First-principles data

ordered Hg0.25Cd0.75Se [P-43m] | DD-r2SCANH+SOC | calculated Eg: 1.10 eV
F6MoV [R-3] | AM05 | maximum atom-resolved spin moment: 2.476 Bohr magnetons
SiO2 (silicon(IV) oxide) [I4/m] | HSE06 | calculated smallest direct gap: 8.512 eV; vs measured: SiO2 (P42/mnm): optical gap 8.75 eV (single crystal, 290 K, optical absorption threshold)
CdPbS3Sn [P3m1] | HSE06 (remark: without LO-TO splitting) | top zone-centre optical mode: 251 cm^-1
B2LaN2Pt2Y [P4mm] | LDA | atomic volume: 13.3 Å^3/atom
ordered ZnSe0.8Te0.2 [R3m] | PET-OMAD-S (machine-learned potential) | lowest optical-branch frequency at the BZ center (negative for an imaginary mode): 32.68 cm^-1 | isotropic average of the lattice thermal conductivity tensor at 300 K: 10.97 W/(m K) | lattice contribution to the thermal conductivity normal to the c axis at 300 K: 12.12 W/(m K) | mean κ_lat of the monoisotopic crystal at T = 300 K: 11.42 W/(m K)
Ag2Al [Cmmm] | LDA (remark: without LO-TO splitting) | top zone-centre optical mode: 250 cm^-1
Al3AsInP2Sb [Amm2], external pressure of 6 GPa | PET-MAD-S 1.6 (machine-learned potential) | lowest optical-branch frequency at the BZ center (negative for an imaginary mode): 26.19 cm^-1
PtSn [Pnma] | revTPSS | density of electronic states g(E) within roughly 0.4 eV on either side of the Fermi level: 0.272 states/eV per atom
NiRuSc2 [P4/mmm], external pressure of 20 GPa | r²SCAN | atomic volume: 14.2 Å^3/atom
Ba3P2Sb2SrZn2 [Pm], lattice fixed to that of Ba3SrZn2As2Sb2 | PET-OMat-S (machine-learned potential) | lowest optical-branch frequency at the BZ center (negative for an imaginary mode): 35.59 cm^-1
As2LaPd2 [Fmmm] | PBEsol | atomic volume: 19.0 Å^3/atom
S5Se5Sn2Zr3 [P3m1] | rVV10 | calculated Eg: 0.26 eV
In5AlP6 [Pmm2] | r2SCAN0 | calculated Eg: 2.56 eV
C4Mo3NbTi4 [R3m] | vdW-DF-C09 | density of electronic states g(E) within roughly 0.4 eV on either side of the Fermi level: 0.805 states/eV per atom
CN4Nb3Ti2 [P-6m2] | PET-OMat-S (machine-learned potential) | elastic stiffness constant C44: 82.84 GPa | Poisson's ratio (Voigt–Reuss–Hill average): 0.281